With HSE06 hybrid DFT, we obtain for Nb3YO6 (Cm) a computed band gap of 1.1 eV.
Calculations on Y2O2(O2) (C2/m) with r2SCANh yield a computed band gap of 5.4 eV.
Calculations on TlGaSe2 (thallium gallium selenide) (Cc) with DD-r2SCANH with spin-orbit coupling yield a computed band gap of 1.9 eV. Measurements on TlGaSe2 (C2/c) find a band gap of 1.93 eV.
With r2SCAN meta-GGA, we obtain for Ta4B3 (I-43d) a computed band gap of 0.0 eV.
With r2SCAN+rVV10, we obtain for Mo2ZrO7 (C2/c) a computed band gap of 0.0 eV.
Calculations on RuRhBiO6 (P4mm) with r2SCAN+rVV10 yield a computed band gap of 0.0 eV.
Calculations on CdSiP2 (I-42d) with GW (G0W0 from HSE06) yield a computed band gap of 2.3 eV. Measurements on it find a band gap of 2.2 eV.
Calculations on Al2Co4TaSc (P4/mmm) with r2SCAN meta-GGA yield a computed band gap of 0.0 eV.